{"compound": "ordered PtGe0.25Si0.75", "space_group": "R3m, No. 160", "method": "revPBE", "theoretical E_gap [eV]": 0.00}
{"compound": "cubic WO3", "method": "HSE06@PBE", "theoretical E_gap [eV]": 2.18, "lab value": "WO3 (P21/c): band gap 2.6 eV (bulk)"}
{"compound": "LuGaAl2O6", "space_group": "R3", "method": "WC", "theoretical E_gap [eV]": 3.47}
{"compound": "ordered AlP0.5Sb0.5", "space_group": "R3m, No. 160", "system": "ε_biax = +1% in the (0001) plane", "method": "r2SCAN+rVV10", "theoretical E_gap [eV]": 0.77}
{"compound": "CuPt-type In0.5Al0.5P", "system": "ε_biax = -3% in the (0001) plane", "method": "PBEsol+D3(BJ)", "theoretical E_gap [eV]": 0.82, "lab value": "In0.5Al0.5P (zincblende random alloy, F-43m): smallest direct gap 2.6 eV (film, low-temperature optical absorption)"}
{"compound": "Na2BiVO6", "space_group": "R3, No. 146", "method": "PBEsol", "theoretical E_gap [eV]": 0.82}
{"compound": "In2Al3N2As3", "space_group": "R3m, No. 160", "method": "optB88-vdW", "theoretical E_gap [eV]": 0.00}
{"compound": "CrMnAs2", "space_group": "Pnnm, No. 58", "method": "PBEsol", "theoretical E_gap [eV]": 0.00}
{"compound": "wurtzite AlSb", "space_group": "P63mc, No. 186", "system": "ε_biax = -4.5% in the (0001) plane", "method": "HSE06@PBE", "theoretical E_gap [eV]": 1.21, "lab value": "unstrained AlSb (zincblende, F-43m): band gap 1.6 eV (0 K)"}
{"compound": "Mg3Cd4SeTe6", "space_group": "Cm, No. 8", "system": "ε_biax = -2% in the (001) plane", "method": "HSE06@PBE", "theoretical E_gap [eV]": 2.00}
{"compound": "c-BN", "system": "ε_biax = +1.5% in the (111) plane", "method": "PBE", "theoretical E_gap [eV]": 4.37, "lab value": "unstrained BN (zinc blende, F-43m): band gap 6.36 eV (8 K, luminescence excitation spectroscopy)"}
{"compound": "Na2AgBiSb2", "space_group": "P-4m2, No. 115", "method": "PBE", "theoretical E_gap [eV]": 0.00}